Calculated properties

Cd₃Se₂Te₄Zn₃ (space group Pm) / Stillinger-Weber (force field) / isotropic shear modulus μ (Hill approximation): 24.74 GPa / Young's modulus (Voigt–Reuss–Hill average): 64.59 GPa / Γ-point frequency of the computational cell's topmost phonon branch: 295.6 1/cm / Poisson's ratio (Voigt–Reuss–Hill average): 0.305 / polycrystalline longitudinal elastic wave velocity v_l: 3.923 km s⁻¹ / polycrystalline transverse sound velocity: 2.077 km s⁻¹
Nb₂SSe (space group Pmm2), superlattice period 4 + 4 / PET-OMat-S (machine-learned potential) / formation enthalpy: -0.71 eV per atom
orthorhombic copper germanium selenide / PET-OMAD-S (machine-learned potential) / average volume per atom: 21.1 A^3/atom; vs experiment: Cu2GeSe3 (Cc): volume 21.48 Å³/atom (293 K, diffraction)
CdPRu₂ (space group Cmcm) / DFT (LDA) / DOS within ~0.4 eV of E_F: 0.679 states/eV per atom